PET-OMat-S (machine-learned potential) gives cubic ordered Mg0.5Zn0.5Ga2O4 (space group F-43m, no. 216) a Hill shear modulus of 76.60 GPa, a Young's modulus E in the Hill approximation of 198.5 GPa, a largest normal-mode wavenumber at the simulation cell's Brillouin-zone center of 660.5 cm⁻¹, a ZnGa2O4–MgGa2O4 mixing energy (Fd-3m endmembers as reference) of -1.510 meV/atom, a Voigt-Reuss-Hill Poisson ratio ν_VRH of 0.296 and a longitudinal wave velocity of the polycrystalline aggregate of 6.968 km s⁻¹. AM05 predicts that SrMoF6 (space group P312) (remark: without LO-TO splitting) has a highest Γ-point phonon frequency of 611 cm⁻¹. MACE-MPA-0 (machine-learned potential) predicts that tetragonal ordered IrIn0.5Al0.5 (space group P4/mmm, no. 123) has a Hill shear modulus of 82.92 GPa, a Young's modulus E in the Hill approximation of 221.1 GPa, a C11 of 373.9 GPa, a C12 of 108.8 GPa, a C13 of 184.8 GPa and a C33 of 282.3 GPa. DFT (r2SCAN) gives orthorhombic ZrSi2C3 (space group Imm2, no. 44) an electron effective mass of 0.34 mₑ. rVV10 gives monoclinic SiSe2F5 (space group C2/m, no. 12) an enthalpy of formation of -2.22 eV per atom. optPBE-vdW predicts that tetragonal Zn4In3HgAl4 (space group I4mm, no. 107) has an enthalpy of formation of 0.05 eV per atom. DFT-PBEsol gives orthorhombic W2Ru5Cu (space group Amm2, no. 38) a Debye temperature derived from elastic moduli of 458.2 K. rSCAN gives YAl2CNO (space group R-3m) an orientationally averaged effective hole mass (harmonic average) of 0.453 mₑ. hybrid DFT (HSE06) gives monoclinic CaAuInGa (space group C2/m, no. 12) (remark: without LO-TO splitting) a highest Γ-point phonon frequency of 200 cm⁻¹. hybrid DFT (HSE06) predicts that Sc4SnC2Sb (space group P-6m2) has a bulk modulus B of 105 GPa. In experiments on Si0.5Ge0.5 (diamond-type random alloy, Fd-3m), the highest zone-centre phonon is 490 cm⁻¹ (film, 300 K, Raman scattering). DFT (r2SCAN) gives trigonal ordered Si0.5Ge0.5 (space group P3m1, no. 156) (at a pressure of 1.5 GPa) (remark: without LO-TO splitting) a highest Γ-point phonon frequency of 422 cm⁻¹. HISS predicts that trigonal Pt2CdGa2 (space group P-3m1, no. 164) has a frequency of the lowest Γ-point optical mode (negative values denote imaginary frequencies) of 89.07 cm⁻¹.